Compound; Symmetry; System; Method; Remark; Volume [Å³ per atom]; measured
Cu2SnSiBr12; P-1; -; PBEsol; -; 30; -
Ge5Si7C4; Pm; under 10 GPa; PBEsol; -; 14; -
C18H10Cl2N2O4; P21/c; at 4.5 GPa; rVV10; -; 9; C18H10Cl2N2O4 (P21/c) at ambient pressure: volume 10.73 Å³/atom (300 K, diffraction)
In5N2As2Sb; R3m; uniaxial strain ε = +2% along [0001]; PET-MAD-S 1.6 (machine-learned potential); -; 24; -
Cs3RbK2BiAs; P3m1; -; PBEsol; -; 46; -
Nd2O3; P-3m1; -; r2SCAN; doubtful: the cell isn't fully relaxed; 15; Nd2O3 (P321): volume 15.35 Å³/atom (diffraction)
CO2; C2/c; under 1.5 GPa; SevenNet-l3i5+D3(BJ) (machine-learned potential); -; 13; CO2 (Pa-3) at ambient pressure: volume 14.82 Å³/atom (150 K, diffraction)
Zr2MnZn; P4/mmm; -; r2SCAN+rVV10; -; 17; -
C14H4Br6N4; P-1; -; r2SCAN+D3(BJ)-ATM+SOC; -; 15; -
BiS2; C2/m; uniaxial strain ε = -0.8% along [001]; rev-vdW-DF2; -; 24; -
Hf2CrRh; P4/mmm; -; PBEsol; -; 16; -
Pb5Si10C; P3m1; -; r2SCAN; -; 25; -
MgZrF6; P4/mmm; -; OFR2; -; 17; -
Mn4P3; C2/m; at 12 GPa; r2SCAN; -; 12; -
Mg4La4BiAs3O2; Amm2; -; r2SCAN; -; 21; -
α-TeO2; -; (001) plane strained biaxially by +3%; PET-OMat-S (machine-learned potential); -; 17; unstrained TeO2 (P41212): volume 14.66 Å³/atom (diffraction)
Cu4Si; I4/m; uniaxial strain ε = -1% along [110]; r2SCAN+D3(BJ)-ATM; -; 11; -
Mo4RhPt; F-43m; -; PBEsol; -; 15; -
Mg2ZnSn3O6; Cm; -; MACE-MPA-0 (machine-learned potential); -; 17; -
Eu2Zn7Al; P-4m2; uniaxial strain ε = +1% along [110]; r2SCAN; -; 19; -
Cs2Ba2PAs; P4mm; -; LAK; -; 45; -
Nb2VAu2; I4/mmm; -; MS-PBEl; -; 17; -
MoSe2; P21/m; -; rev-vdW-DF2; -; 21; -
Ba2GaNbO6; Fm-3m; -; r2SCAN; -; 13; -